[r2SCAN+rVV10] ordered Ge0.8Si0.2C (R3m, no. 160), at 4 GPa: change in volume = -3.438 %
[DFT-PBEsol] FeHf2N (P6_3/mmc, no. 194): transverse speed of sound in a polycrystal = 2.802 km/s, elastic Debye temperature = 386.6 K
[SOGGA] B3InNP3 (Pm, no. 6), at 12 GPa: reflectance at 589 nm = 49.54 %, refractive index at 193 nm = 1.776, extinction coefficient at 193 nm = 2.523
[DFT-r2SCAN] AlAs4B3 (R3m, no. 160), uniaxial [1-100] strain of +3%: volume = 16.2 Å³/atom
[rev-vdW-DF2] GeS (P21/m): calculated band gap = 0.42 eV; vs measured: GeS (orthorhombic): band gap 1.6 eV (indirect)
[DFT-HSE06] ordered Cd0.5Zn0.5Se (P3m1, no. 156), -3.6% (0001) biaxial strain: calculated smallest direct gap = 1.341 eV; vs measured: unstrained Cd0.5Zn0.5Se (alloy, F-43m): band gap 2.1 eV (experimental value quoted from Adachi's 2009 compilation)
[DFT-r2SCAN] CoH6KPb (Cm, no. 8) (remark: doubtful): mean electron effective mass = 0.87 m_e
[PET-OMat-S (machine-learned potential)] Mn5Pt (C2/m, no. 12) (remark: without LO-TO splitting): highest zone-center phonon frequency = 239 cm-1
[DFT-r2SCAN] AlCoCr (I4mm, no. 107): density of states within about 0.2 eV of the Fermi level = 0.956 states/eV per atom, mean Fermi velocity = 1.544 10⁵ m/s, shear modulus (Hill average) = 120.6 GPa, Young's modulus (Hill average) = 304.0 GPa, elastic constant C11 = 395.4 GPa, elastic constant C12 = 87.88 GPa
[evGW0@r2SCAN] Na2MnSiSe4 (P-4): calculated smallest direct gap = 3.347 eV
[DFT (LDA)] YNiIn (Pnma) (remark: doubtful: it includes the strain energy of another functional's geometry): energy relative to the P-62m structure = 25.70 meV/atom
[RS-DDH] C51H33Cl3O4S4 (P1): calculated smallest direct gap = 4.729 eV
[DFT-HSE06] Ba2F2Li2STe (P4mm, no. 99): onset of strong absorption (10 per μm) = 4.631 eV, reflectance at 589 nm = 12.71 %, refractive index at 589 nm = 2.108, extinction coefficient at 589 nm = 0.000, refractive index at 193 nm = 2.183, extinction coefficient at 193 nm = 1.560
[DFT-r2SCAN] Mg3Al2S5Se (R3): hole mass (harmonic mean over directions) = 1.955 m_e
[PBEsol+DMFT] AlCo4Mn3 (Cmcm, no. 63): largest lasting moment of a d shell in the paramagnet = 3.246 μB, largest instantaneous moment of a d shell = 3.469 μB
[TASK] Cl2CrF (Immm, no. 71), +2% (001) biaxial strain: net magnetic moment = 0.75 μB/atom
[DFT-r2SCAN] Co3Fe2Pt4 (C2/m, no. 12): density of states within about 0.2 eV of the Fermi level = 0.521 states/eV per atom, spin polarisation near the Fermi level = -53.52 %, largest spin moment on one atom = 3.327 μB
[PET-OMat-S (machine-learned potential)] HfNi2Ru6Sc3 (R3m, no. 160): formation energy = -0.39 eV/atom
[PET-OMat-S (machine-learned potential)] Cr5Fe (Cmmm, no. 65): lowest optical phonon at the zone centre (negative if imaginary) = 166.5 cm⁻¹
[BEEF-vdW] Co2CrCuN (P4/mmm, no. 123), constrained to the CrCo2PdN lattice: net magnetic moment = 0.90 μB/atom
[DFT-r2SCAN] Co3Fe2Ni2 (R3m, no. 160): density of states within about 0.2 eV of the Fermi level = 0.975 states/eV per atom, spin polarisation near the Fermi level = -73.13 %, largest spin moment on one atom = 2.885 μB
[DFT-PBEsol] BaAg2ZnSn (Imm2): volume = 23.9 Å³/atom
[DFT (LDA)] CoSi2V5 (P-4m2, no. 115) (remark: doubtful: it includes the strain energy of another functional's geometry): formation energy = -0.53 eV/atom
[optPBE-vdW] Al4As3Ga2Sb3 (P3m1, no. 156): calculated smallest direct gap = 0.195 eV
[HSE12s] Fe13Ge3 (Pm-3m, no. 221), +3% uniaxial deformation along [111], cell otherwise fixed: density of states within about 0.4 eV of the Fermi level = 0.245 states/eV per atom, spin polarisation near the Fermi level = -17.77 %, largest spin moment on one atom = 3.266 μB
[DFT-r2SCAN] Ca2MoO5 (C2, no. 5): calculated band gap = 3.29 eV
[WC] BGa2N3 (Imm2, no. 44), at 10 GPa: hole mass (harmonic mean over directions) = 0.520 m_e
[PET-MAD-S 1.6+D3(BJ) (machine-learned potential)] Br2ISc (C2/m, no. 12), -2.4% (001) biaxial strain: volume = 31.9 Å³/atom
[r2SCANh] Pb3STe3Zn (R3m, no. 160): calculated band gap = 1.39 eV
[DFT-r2SCAN] AlCo4IrTi2 (P4/mmm, no. 123): formation energy = -0.41 eV/atom
[DFT-HSE06] Ni2Si3SnSr2 (Cm, no. 8): density of states within about 0.4 eV of the Fermi level = 0.318 states/eV per atom
[PBEsol+SOC] Cu9Mn2Sb (P4/mmm, no. 123): density of states within about 0.4 eV of the Fermi level = 0.534 states/eV per atom, largest spin moment on one atom = 3.647 μB, largest orbital moment on one atom, in size = 0.012 μB